Calculated properties

Formula  Space group  System  Functional  Remark  Result  lab value
Sr2ZrPbO6  P4/mmm  on the lattice of Sr2TiPbO6  GGA-PBE  -  nearest-neighbor distance averaged over all atoms 2.215 Å; avg. NN distance at the Zr site (6 neighbors) 2.046 Å  -
AuInAl  F-43m  -  SevenNet-l3i5 (machine-learned potential)  -  bulk modulus 83 GPa  -
MoSSe  -  2D slab, +1% biaxial strain in its plane  HSE06@PBE  -  calculated band gap 1.8 eV  -
Au4Ga4SSe7  P3m1  -  r2SCAN+D4  -  DOS within ~0.4 eV of EF 0.310 states/eV per atom  -
trigonal GaInP₂  P3m1  -2.4% biaxial strain in the (0001) plane  PET-MAD-S 1.6 (machine-learned potential)  without LO-TO splitting  top zone-centre optical mode 364 cm-1  unstrained GaInP2 (alloy, F-43m): highest zone-centre phonon = 372 cm⁻¹ (infrared transmission)
monoclinic CrCu₂AgO₄  C2/c  -  PBE+U  -  volume 13 Å³/atom  -
tetragonal Pb₂LuAsO₆  P4/mmm  -  AM05  doubtful: it includes the strain energy of another functional's geometry  heat of formation -1.6 eV/atom  -
cubic CdCu₆Cl₈  Fm3̄m  -  PET-MAD-S 1.6 (machine-learned potential)  -  volume 18 Å³/atom  -